* CoPtGeSi (Pmn21, no. 31): GGA-PBEsol (remark: without LO-TO splitting) top zone-centre optical mode 463 cm⁻¹
* InNbTa2 (P4/mmm, no. 123), in the Zr2NbIn lattice: GGA-PBEsol electron-phonon resistivity at 300 K 44.1 μΩ·cm
* AlAuIrZr (F-43m, no. 216): DFT-LDA E_f -0.65 eV per atom
* ordered V2CS0.5Se0.5 (P-6m2, no. 187), in the Ti4C2SSe lattice: r²SCAN DOS near E_F (about ±0.2 eV) 0.730 states/eV per atom
* ordered In0.2Ga0.2Al0.6Sb (Imm2, no. 44): PET-OMAD-S (machine-learned potential) (remark: without LO-TO splitting) top zone-centre optical mode 333 cm⁻¹
* tiemannite (HgSe), -0.5% uniaxial strain parallel to [111]: MACE-MPA-0 (machine-learned potential) average volume per atom 31.0 Å³/atom; vs experiment: unstrained HgSe (F-43m): volume 28.15 Å³/atom (diffraction)
* ZrNiAl (P63/mmc): rev-vdW-DF2 DOS near E_F (about ±0.2 eV) 0.541 states/eV per atom
* PdNb3 (Pm-3n, no. 223): r²SCAN calculated energy band gap 0.00 eV